Computed values

## K4GaF5 (space group P1, No. 1)
r2SCAN+rVV10 results
volume per atom: 18 A^3/atom

## alpha-CuAlCl4
r2SCAN+rVV10 results
volume per atom: 23 A^3/atom
measured: CuAlCl4 (Pna21): volume 25.06 Å³/atom (293 K, diffraction)

## BaSr2Cu3P3 (space group P-62m, No. 189)
r2SCAN+rVV10 results
volume per atom: 21 A^3/atom

## U2Pt2AuSi (space group Cmcm, No. 63)
DFT (PBE) results
volume per atom: 19 A^3/atom

## Ca4Fe2Ti2O11 (space group Cc, No. 9)
r2SCAN+U results
volume per atom: 12 A^3/atom

## YCuSe2 (space group P3m1)
r2SCANh results
volume per atom: 23 A^3/atom

## CsCrI3 (space group Pbcn, No. 60)
r2SCAN+rVV10 results
volume per atom: 39 A^3/atom

## RbCuCl3 (space group Pbcn, No. 60)
r2SCAN+rVV10 results
volume per atom: 25 A^3/atom
measured: volume 25.63 Å³/atom (diffraction)

## Li4Y3Al3Si4 (space group Immm, No. 71)
DFT (PBE) results
volume per atom: 18 A^3/atom

## Ca2AuSb (space group Pnma, No. 62)
r2SCAN+rVV10 results
volume per atom: 28 A^3/atom

## K3LuF6 (space group P21/c, No. 14)
r2SCAN meta-GGA results
volume per atom: 18 A^3/atom

## CuIrTeSe3 (space group P21, No. 4)
r2SCAN meta-GGA results
volume per atom: 20 A^3/atom

## CoF4 (space group P-1, No. 2)
r2SCAN+U results
volume per atom: 12 A^3/atom

## MnCoZnGe (space group F-43m, No. 216)
r2SCAN meta-GGA results
volume per atom: 13 A^3/atom

## KCuMn3S4 (space group Ima2, No. 46)
DFT (PBE) results
volume per atom: 23 A^3/atom

## iodide of Millon's base (Hg2NI)
r2SCAN+D4 results
volume per atom: 28 A^3/atom